Cu2MgGeSeS3 (Cm, no. 8) by r2SCAN -> lattice thermal conductivity along a at 300 K by the Boltzmann equation in r2SCAN 5.74 W/(m K), lattice thermal conductivity along b at 300 K by the Boltzmann equation in r2SCAN 5.38 W/(m K), lattice thermal conductivity along c at 300 K by the Boltzmann equation in r2SCAN 5.27 W/(m K), free path beyond which half of the heat is carried at 300 K by the Boltzmann equation in r2SCAN 142.7 nm, mean lattice thermal conductivity with one isotope of each element at 300 K by the Boltzmann equation in r2SCAN 5.45 W/(m K), share of the heat-carrying phonons' scattering that is by four-phonon collisions at 300 K by the Boltzmann equation in r2SCAN 12.5 %
Ba2MnS3 (Pnma, no. 62) by r2SCAN+rVV10 -> volume 27 Å³ per atom [experiment: volume = 26.93 Å³/atom (diffraction)]
Sr3Ga3N5 (C2/c), (100) surface by r2SCAN -> surface energy 0.8 J/m²
HgP2 (P63/mmc, no. 194) by r2SCAN+rVV10 -> bulk modulus 33 GPa
Sc3VC4 (Immm) by r2SCAN -> volume 12 Å³ per atom
8H-ZnS (P63mc) by an optimally tuned hybrid (PBE-based) -> tuned share of exact exchange at short range 34.2 %, spread of the Wannier function that it's tuned on 2.05 Å²
CaMgPd (Pnma, no. 62) by phonons alone in PBEsol, at 300 K, with spin-orbit coupling -> phonon-limited resistivity at 300 K, with spin-orbit coupling 9.39 μΩ cm, mean free path of electrons at 300 K, with spin-orbit coupling 18.6 nm
LiNb2Te4 (P3m1, no. 156) by r2SCAN+rVV10 (remark: the magnetic order is undecided) -> net magnetic moment 0.0 μB per atom
Sc3GaO6 (Cmc21, no. 36) by Boltzmann equation in r2SCAN -> share of the lattice thermal conductivity that is tunnelling between modes at 300 K by the Boltzmann equation in r2SCAN 15.32 %, ratio of the best direction's lattice thermal conductivity to the worst's at 300 K by the Boltzmann equation in r2SCAN 1.71, lattice thermal conductivity in r2SCAN at 300 K in the worst direction 3.27 W/(m K), mean width of the phonons, as a share of their frequency, at 300 K by the Boltzmann equation in r2SCAN 2.36 %, mean lattice thermal conductivity at 300 K by the Boltzmann equation in r2SCAN 4.47 W/(m K)
Fe6CoAl (R-3m, no. 166) by r2SCAN -> calculated band gap 0.0 eV
Zn3WN4 (Pmn21) by DD-r2SCANH with spin-orbit coupling -> excess of the least direct gap over the band gap by DD-r2SCANH 0.18 eV
CdAlBiTe (R3m, no. 160) by r2SCAN+rVV10 -> bulk modulus 44 GPa